Calculated properties

Formula	Space group	Case	Functional	Remark	Result	measured
InAlP2	P3m1	+1% uniaxial strain along [1-100]	DFT-PBEsol	-	hole effective mass (harmonic mean over directions) 0.269 m_e; strain energy Es 0.669 meV per atom; uniaxial stress σ (positive in tension) 1.023 GPa	-
ZrSnTe4	-	sheet	DFT-PBEsol	-	electronic density of states near the Fermi level (within about 0.2 eV) 0.322 states/eV per atom	-
cubic Bi4 Cd3 Nb2	P-43m, No. 215	-	DFT (LDA)	-	electronic density of states near the Fermi level (within about 0.2 eV) 0.849 states/eV per atom	-
tetragonal O2 Sn1 Zn1	P4mm, No. 99	-	PBE+D3(BJ)	doubtful	electron effective mass m* 0.32 m_e	-
TaAsBr	-	sheet	MS2	doubtful	E_vac − EF 3.9 eV	-
trigonal Mo1 N2 V1	P-3m1, No. 164	-	DFT (LDA)	-	electronic density of states near the Fermi level (within about 0.2 eV) 0.454 states/eV per atom; average electron speed at the Fermi level 5.113 10⁵ m/s	-
cubic Hf1 N8 Si5	F-43m, No. 216	-	GFN1-xTB (tight binding)	without LO-TO splitting	maximum zone-center phonon frequency (no LO-TO splitting) 889 cm^-1	-
hexagonal Ge3 Ti3 V2	P6_3/mcm, No. 193	-1.6% uniaxial strain along [0001]	DFT (r2SCAN)	-	mean atomic volume 15 Å^3/atom	-
tetragonal O8 Ti3 V1	P-4m2, No. 115	-	MACE-MPA-0 (machine-learned potential)	-	mean atomic volume 12 Å^3/atom	-
monoclinic Ir1 Ni5 Pt2 Si8	Pm, No. 6	-	AM05	-	electronic density of states near the Fermi level (within about 0.4 eV) 0.263 states/eV per atom	-
B2 MgAg	-	-	PBE+D2	-	mean atomic volume 19 Å^3/atom	volume 16.85 Å³/atom (diffraction)
rock-salt ScN	Fm-3m	-	CHGNet 0.3.0 (machine-learned potential)	without LO-TO splitting	maximum zone-center phonon frequency (no LO-TO splitting) 211 cm^-1	ScN (Fm-3m): highest zone-centre phonon 340.7 cm⁻¹ (film, spectroscopic ellipsometry)